First-principles data

Task: estimate the PBEsol result for L12-ordered PtFe₃.
Answer: volume 12.0 Å³ per atom
Measurements on PtFe3 (Pm-3m) find a volume of 12.97 Å³/atom (diffraction).

Task: estimate the r2SCAN+U result for lithium molybdate(IV) (Li₂MoO₃) (P-1).
Answer: volume 9.4 Å³ per atom

Task: estimate the r2SCAN result for ZrAs2O6 (R-3).
Answer: volume 16.7 Å³ per atom

Task: estimate the r2SCAN result for PtNa₃H₅ (Imm2).
Answer: volume 14.0 Å³ per atom

Q: What does r2SCAN give for cesium carbonate (Cs₂CO₃) (P6₃/mmc)?
A: The volume is 21.5 Å³ per atom.
As measured, Cs2CO3 (P21/c) has a volume of 21.21 Å³/atom (diffraction).

Q: What does r2SCAN give for RuNaO₃ (Im-3)?
A: The volume is 10.8 Å³ per atom.

Q: What does r2SCAN give for InPtSc₂ (P4/mmm)?
A: The volume is 20.2 Å³ per atom.

Task: estimate the r2SCAN result for Pd₂Ca₂Ge (Fdd2).
Answer: volume 21.4 Å³ per atom

Task: estimate the PBE result for SrSiB₂O₆ (C2/c).
Answer: volume 8.9 Å³ per atom

Q: What does r2SCAN+D4 give for H2Cl2O5 (Cm)?
A: The volume is 13.7 Å³ per atom.

Task: estimate the PBE+U result for NiMn4Fe3O8 (R-3).
Answer: volume 10.9 Å³ per atom

Task: estimate the r2SCAN+D4 result for H₃OCl₅ (Cm).
Answer: volume 18.6 Å³ per atom

Task: estimate the r2SCAN result for Ga₄NiCuS₈ (P1).
Answer: volume 20.3 Å³ per atom

Q: What does r2SCAN+rVV10 give for stannous chloride (SnCl₂) (Pmn2₁)?
A: The volume is 28.5 Å³ per atom.
In experiments on SnCl2 (Pnma), the volume is 26.49 Å³/atom (diffraction).

Task: estimate the r2SCAN+D4 result for TaSbO3 (C2/m).
Answer: volume 17.6 Å³ per atom

Task: estimate the r2SCAN+rVV10 result for NiMnSi (P4/nmm).
Answer: volume 12.0 Å³ per atom

Q: What does r2SCAN give for ordered K₀.₅Na₀.₅BeN (Aea2)?
A: The volume is 13.2 Å³ per atom.

Task: estimate the r2SCAN result for Pb₂BiO₆P (Cmc2₁).
Answer: volume 15.8 Å³ per atom

Task: estimate the PBE result for CrNa₃O₄ (Pmn2₁).
Answer: volume 15.2 Å³ per atom

Q: What does PBE0 give for Na2LiRhH4 (I4/mmm)?
A: The volume is 10.9 Å³ per atom.

Q: What does r2SCAN give for PdCaCs₂F₆ (I4/mmm)?
A: The volume is 19.0 Å³ per atom.

Task: estimate the r2SCAN result for FeWTaB₂ (Cmmm).
Answer: volume 10.8 Å³ per atom

Q: What does PBE give for ZrVCoAl (F-43m)?
A: The volume is 15.3 Å³ per atom.

Task: estimate the r2SCAN+rVV10 result for ZnBaSi₂Te₆ (P1).
Answer: volume 32.6 Å³ per atom